Simulation summary

- ScAu2Al (space group Fm-3m): r2SCAN meta-GGA (remark: doubtful: two programs disagree under PBEsol) electron-phonon coupling constant λ 1.440 [experimental value: electron–phonon coupling constant = 0.77 (by McMillan's formula, inverted McMillan formula from Tc and the Debye temperature)]
- HfTeH2 (space group R3m): HSE06 hybrid DFT volume 14 Å³ per atom